Calculated properties

* bcc cesium, ISPIN = 1: r²SCAN+rVV10 V/N 117.1 A^3/atom; vs experiment: Cs (Im-3m): volume = 111.66 Å³/atom (78 K, diffraction)
* La32Ni24Rh8H (Fmm2, #42), ISPIN = 1: DFT (r2SCAN) V/N 22.7 A^3/atom
* Ba3Bi5 (Cmcm, #63): r²SCAN+rVV10 V/N 37.5 A^3/atom
* η′-Cu6Sn5: DFT (LDA) V/N 16.8 A^3/atom; vs experiment: volume = 17.78 Å³/atom (diffraction)
* YCrGeO5 (Pbam, #55): hybrid DFT (HSE06) V/N 11.0 A^3/atom
* Ca6Pt2N (P21/c, #14): DFT (r2SCAN) V/N 25.7 A^3/atom
* Ca2ScPt7As3 (I-4m2): DFT (r2SCAN) V/N 18.3 A^3/atom
* CdGaSbS (Pca21, #29): r²SCAN+rVV10 V/N 26.6 A^3/atom